Crystal	Symmetry	Case	Method	Result	measured
rhombohedral barium titanate	-	[0001] axis strained uniaxially by +3%	HSE06	calculated band gap 4.0 eV	unstrained BaTiO3 (tetragonal, P4mm): band gap 3.3 eV
ordered Cd0.5Zn0.5Se	R3m	-	PBEsol	calculated band gap 0.6 eV	Cd0.5Zn0.5Se (alloy, F-43m): band gap 2.1 eV (experimental value quoted from Adachi's 2009 compilation)
zinc-blende gallium arsenide	-	[110] axis strained uniaxially by +2.4%	PBEsol	lowest optical phonon at the zone centre (negative if imaginary) 255.5 cm⁻¹	-
O3-NaScO2	R-3m	at 8 GPa	GW (G0W0 from PBEsol)	calculated band gap 6.5 eV	-